Calculated properties

Calculations on cubic ZnUSr2O6 in Fm-3m, no. 225 with SevenNet-l3i5 (machine-learned potential) yield an average volume per atom of 14 A^3/atom. With PET-OMAD-S (machine-learned potential), we obtain for orthorhombic BiAu4In2Sb in Amm2, no. 38 (under uniaxial strain of -0.8% in the [010] direction) an average volume per atom of 22 A^3/atom. Calculations on orthorhombic ordered GeS0.6Te0.4 in Immm, no. 71 with GGA-PBEsol yield an average volume per atom of 22 A^3/atom. With r²SCAN+D3(BJ), we obtain for C17H22B10 in P-1 (at 2 GPa) an average volume per atom of 8 A^3/atom. In the lab, C17H22B10 (P-1) at ambient pressure shows a volume of 9.63 Å³/atom (293 K, diffraction). Calculations on monoclinic ordered CsRbTe0.5Se0.5 in C2/c, no. 15 (atomic ordering with Imma symmetry) with MACE-MPA-0+D3(BJ) (machine-learned potential) yield an average volume per atom of 49 A^3/atom. With GGA-PBEsol, we obtain for tetragonal AlCuIrNb in P42/mmc, no. 131 an average volume per atom of 15 A^3/atom. Calculations on MgZrCo2 in Fm-3m (+1.5% biaxial strain in the (110) plane) with GGA-PBEsol yield an average volume per atom of 14 A^3/atom. Calculations on rhombohedral Au3Mg4Ge in R-3m, no. 166 with PET-MAD-S 1.6 (machine-learned potential) yield an average volume per atom of 18 A^3/atom.